Q: What does vdW-DF2 give for a sheet of HfS3 [P21/m] (2 layers)?
A: The ionization energy is 6.22 eV.

Task: estimate the PBEsol+D3(BJ) result for an atomically thin sheet of In2SeTe [R3m] (3 layers) (remark: doubtful).
Answer: ionization energy 4.77 eV

Q: What does GGA-PBEsol give for Br substituting for Cl in a sheet of ZrNCl (1 in 8) (remark: doubtful)?
A: The ionization energy is 6.55 eV.

Q: What does PW91 give for the (100) surface of rutile SnO2 [P42/mnm] (7.2 Å film)?
A: The ionization energy is 7.74 eV.
Measurements on SnO2 (rutile, P42/mnm) find an ionisation energy of 8.5 eV.

Q: What does r2SCAN+D3(BJ) give for an atomically thin sheet of Ga3SeTe2 [Cm] (2 layers) (remark: doubtful)?
A: The ionization energy is 5.10 eV.

Task: estimate the vdW-DF-C09 result for a (110) thin film of GaP (about 8 Å thick, with As for the outermost P).
Answer: ionization energy 5.00 eV

Q: What does r2SCAN+D3(BJ) give for a (11-20) slab of GeMgN2 [P3m1] (6.5 Å film)?
A: The ionization energy is 5.21 eV.

Task: estimate the DFT-LDA result for a (1 0 0) slab of Al2Ga2InP5 [Imm2] (7.8 Å film).
Answer: ionization energy 5.51 eV

Q: What does HSE06@PBE give for an atomically thin sheet of Ge3O9Sb2 [P63/m] (1 layer)?
A: The ionization energy is 7.34 eV.

Q: What does PBEsol+D3(BJ) give for a (1 1 0) slab of zinc-blende BrCu (10.1 Å film)?
A: The ionization energy is 5.05 eV.

Task: estimate the GGA-PBE result for the (001) surface of ZnP2O6 [C2/c] (7.1 Å film).
Answer: ionization energy 6.82 eV

Q: What does PBE+D4 give for a sheet of GaS [R-3m] (3 layers)?
A: The ionization energy is 5.76 eV.
Experiment gives GaS (P63/mmc) an ionisation energy of 6.5 eV (ultraviolet photoemission in ultrahigh vacuum).

Task: estimate the HSE06 hybrid DFT result for a neutral Sn monovacancy in a sheet of PtS4Se4Sn2Zr (36-atom cell).
Answer: ionization energy 6.28 eV

Q: What does GGA-PBEsol give for a (0 1 0) slab of MgO2Zn [Pmc21] (16.8 Å film)?
A: The ionization energy is 5.19 eV.

Q: What does r2SCAN meta-GGA give for a (0 0 1) slab of Mg2O3Zn [Immm] (9.1 Å film)?
A: The ionization energy is 4.45 eV.

Task: estimate the r2SCAN meta-GGA result for a (1 0 0) slab of Al5As3P2 [I-4m2] (4.0 Å film).
Answer: ionization energy 5.91 eV